DFT results

According to DFT (r2SCAN), LiBi4Nb3O14 (C2/c) has a theoretical lowest direct bandgap of 3.26 eV. When LiBi4Nb3O14 (C2/c) is measured, the band gap is 3.0 eV (UV-visible spectra).